Computed values

compound  space group  system  method  result  observed
cubic SrTiO3  Pm-3m  +2.4% uniaxial strain along [111]  PBE+U  atomic volume 12.5 Å^3/atom  unstrained SrTiO3 (Pm-3m): volume = 11.91 Å³/atom (diffraction)
orthorhombic HfTaSiO6  Imm2  -  r2SCAN  ΔHf -2.72 eV per atom  -
anti-NiAs-type niobium nitride  -  +3% [0001] uniaxial strain, lateral dimensions fixed  PBEsol  avg. NN distance rNN 2.219 Å; min. Nb–1NN distance 2.219 Å; longest Nb bond length in the first coordination shell 2.219 Å  -
L10 NiCu  P4/mmm  -  EAM (force field)  atomic volume 11.3 Å^3/atom  -
gallium phosphide  -  -  PBEsol+D3(BJ)  mean clamped-ion dielectric constant 10.43; directionally averaged long-wavelength refractive index 3.230; refractive index difference ne − no 0.000  electronic permittivity = 9.04 (300 K), refractive index = 3.31 (typical value)
tetragonal Na-Ga compound NaGa4  I4/mmm  [001] axis strained uniaxially by +1%  PBEsol  density of electronic states g(E) within roughly 0.2 eV on either side of the Fermi level 0.206 states/eV per atom; E_strained − E_unstrained 0.749 meV per atom; uniaxial normal stress (compression negative) 1.093 GPa  -
α2-Ti3Ga  -  [11-20] axis strained uniaxially by +0.75%  r2SCAN  E_strained − E_unstrained 0.260 meV per atom; uniaxial normal stress (compression negative) 0.850 GPa  -
PdSeS  P21/c  -  LDA  calculated band gap 0.00 eV  PdSeS (PdS2 type): band gap = 0.65 eV
tetragonal Ba2TaZrO6 (barium tantalum zirconium oxide)  P4/mmm  -  PBE+rVV10L  density of electronic states g(E) within roughly 0.2 eV on either side of the Fermi level 0.195 states/eV per atom  -
RbFeCl3  P63/mmc  -1% biaxial strain in the (0001) plane  PBEsol  density of electronic states g(E) within roughly 0.2 eV on either side of the Fermi level 1.016 states/eV per atom; spin polarization around the Fermi energy -100 %; largest local spin magnetic moment μ_spin 3.462 μB; E_strained − E_unstrained 0.968 meV per atom; mean biaxial stress (tension positive) -0.436 GPa  unstrained RbFeCl3 (P63/mmc): ordered moment = 2 μB (for Fe, 1.6 K, neutron powder diffraction)
orthorhombic Zn-Bi compound ZnBi  Pbca  ε_biax = +1.6% in the (001) plane  SevenNet-l3i5 (machine-learned potential)  E_strained − E_unstrained 1.695 meV per atom; mean biaxial stress (tension positive) 0.587 GPa  -
orthorhombic dicesium trisulfide  Cmc21  sheared by +3.6% between the [010] and [001] axes  PBEsol  effective mass of electrons 0.65 mₑ  -
orthorhombic TiWO5 (titanium tungsten oxide)  Pmc21  -  PBEsol  effective mass of electrons 1.00 mₑ  -
monoclinic niobium tetrabromide  C2/m  ε_biax = +3% in the (100) plane  PBE0  calculated minimum vertical band gap 2.463 eV  -
tin monoselenide  -  sheet, in-plane strain: +2%, biaxial  HSE06@PBE  electron affinity 3.33 eV  -
B2 CoFe  Pm-3m  -  WC  magnetic moment per atom 2.26 μ_B/atom  saturation moment per atom = 2.42 μB (ordered alloy)